Simulation summary

| Compound | Space group | System | Functional | Result | experiment |
|---|---|---|---|---|---|
| Hg₄Cd₃Se₂Te₅ | R3m, no. 160 | lattice parameters set to Hg₄Zn₃Se₂Te₅ values | HSE06 | calculated smallest direct gap 0.180 eV | - |
| C₄H₂N₂O₄ | P2₁/c, no. 14 | at 3 GPa | r²SCAN+D3(BJ)-ATM | volume 9 Å³ per atom | C4H2N2O4 (P21/c) at ambient pressure: volume 10.12 Å³/atom (293 K, diffraction) |